Simulation summary

Within PET-OMat-S (machine-learned potential), cubic CsBa3 [Fm-3m, No. 225] is found to have a volume per atom of 72.1 Å³ per atom.
C substituting for N (next to 3 Al and 1 Ga) in Ga2AlN3 [P3m1] (1 in 12) was studied in HSE06, where its computed widest gap in the density of states around EF equals 2.417 eV, its computed energy gap between occupied and unoccupied states equals 0.000 eV, its net magnetic moment of the simulation cell (spin only) equals 1 μ_B and its largest local spin magnetic moment μ_spin equals 0.326 μ_B. As measured, Ga2AlN3 (alloy, P63mc) has a band gap of 4.09 eV (film, photoluminescence peak).
Within r2SCAN, orthorhombic YNb2V4Sn6 [C222, No. 21] is found to have a mass density of 7.806 g/cm3, a mean nearest-neighbour (NN) spacing of 2.841 angstrom, a lattice constant a of 5.601 angstrom, a cell parameter along the b axis of 9.660 angstrom, a cell parameter along the c axis of 9.364 angstrom and an average distance from Nb to its 10 nearest neighbors of 2.839 angstrom.
A neutral Zr-on-Hf antisite defect in cubic ordered Hf0.25Zr0.75C [Pm-3m, No. 221] (supercell size: 32 atoms) was studied in rSCAN, where its density of electronic states g(E) within roughly 0.4 eV on either side of the Fermi level equals 0.134 states/eV per atom.
monoclinic PbSO3 [P2_1/m, No. 11] was studied in MACE-MPA-0 (machine-learned potential), where its volume per atom equals 15.8 Å³ per atom. In experiments on it, the volume is 14.77 Å³/atom (diffraction).
Within r²SCAN+rVV10, a two-dimensional (2D) nanosheet of rhombohedral SnBiSbTe4 [R3m, No. 160] (2L) (remark: doubtful: it includes the strain energy of another functional's geometry) is found to have a cleavage energy Ecl of 0.28 J/m².
Ca3Ag3AsP2 [P-62m] was studied in r2SCAN, where its volume per atom equals 20.4 Å³ per atom.
Within PBE, the (100) surface of tetragonal LiBe2PbGe [P4/nmm, No. 129] (3.9 Å thick) is found to have a surface energy γ of 0.46 J/m².